MACE-MPA-0 (machine-learned potential) run on cubic BaNbO3 finished: volume = 14.3 Å³ per atom; vs experimental value: volume 13.18 Å³/atom (diffraction)
DFT-PBE run on rhombohedral CaMg (R-3m, no. 166), R-3m site ordering finished: volume = 33.0 Å³ per atom
CHGNet 0.3.0 (machine-learned potential) run on SiGe (Fm-3m) finished: volume = 17.5 Å³ per atom
DFT-PBE run on tetragonal Sr2TiRuO6 (P4/mbm, no. 127) finished: volume = 12.3 Å³ per atom
PET-OMat-S (machine-learned potential) run on NiGaZn2 (P4/mmm) finished: volume = 14.5 Å³ per atom
DFT (LDA) run on orthorhombic GeSi11 (Pmm2, no. 25), +2% uniaxial strain parallel to [010] finished: volume = 20.2 Å³ per atom
PET-OMAD-S (machine-learned potential) run on SnSi3C2Ge2 (Cm), +1% biaxial strain in the (010) plane finished: volume = 16.0 Å³ per atom
PET-OMAD-S (machine-learned potential) run on B20 CoSi (P213) finished: volume = 10.5 Å³ per atom
PET-MAD-S 1.6+D3(BJ) (machine-learned potential) run on hexagonal InS (indium monosulfide) (P-6m2, no. 187), (0001) plane strained biaxially by +1.5% finished: volume = 26.7 Å³ per atom; vs experimental value: unstrained InS (Pnnm): volume 23.29 Å³/atom (diffraction)
MACE-MPA-0 (machine-learned potential) run on tetragonal LiAgO (P4/mmm, no. 123) finished: volume = 12.3 Å³ per atom
PET-OMat-S (machine-learned potential) run on SnGeO4 (I41/a) finished: volume = 10.8 Å³ per atom
PET-MAD-S 1.6 (machine-learned potential) run on tetragonal ZnIn2 (I4/mcm, no. 140), +0.8% uniaxial strain parallel to [001] finished: volume = 21.9 Å³ per atom
DFT-PBE run on hexagonal Zr5Bi3As (P63/mcm, no. 193) finished: volume = 22.7 Å³ per atom
DFT-PBEsol run on rhombohedral Mg2GeHfO6 (R3, no. 146) finished: volume = 10.6 Å³ per atom
GFN1-xTB (tight binding) run on orthorhombic VMo3Se8 (Imm2, no. 44) (remark: doubtful: it relaxed to a cell whose proportions differ from the given one's by over 8%) finished: volume = 19.0 Å³ per atom
DFT-PBEsol run on fcc copper finished: volume = 11.3 Å³ per atom; vs experimental value: volume 11.58 Å³/atom (diffraction)
PET-OMAD-S (machine-learned potential) run on orthorhombic Sc3Nb3Bi2 (Amm2, no. 38), external pressure of 2 GPa finished: volume = 19.9 Å³ per atom
DFT (LDA) run on orthorhombic TaNbP2 (Imm2, no. 44) finished: volume = 15.3 Å³ per atom
GFN1-xTB (tight binding) run on hexagonal W6ZnSiSe6 (P-6, no. 174), +0.75% uniaxial strain parallel to [0001] finished: volume = 19.9 Å³ per atom
PBE+U run on orthorhombic GdRuSn (Pnma, no. 62) finished: volume = 22.2 Å³ per atom
DFT (LDA) run on hexagonal FeTe (P63/mmc) (remark: doubtful) finished: volume = 17.7 Å³ per atom; vs experimental value: volume 17.67 Å³/atom (diffraction)
DFT-PBE run on rhombohedral Li2TaNbO6 (R-3, no. 148), +1.6% uniaxial strain parallel to [1-100] finished: volume = 11.0 Å³ per atom
PET-OMat-S (machine-learned potential) run on triclinic InGa3Al2P2As4 (P1, no. 1) finished: volume = 23.6 Å³ per atom
DFT-r2SCAN run on K2NiF4-type strontium orthotitanate, +2% uniaxial strain parallel to [100] finished: volume = 13.8 Å³ per atom; vs experimental value: unstrained Sr2TiO4 (I4/mmm): volume 13.58 Å³/atom (diffraction)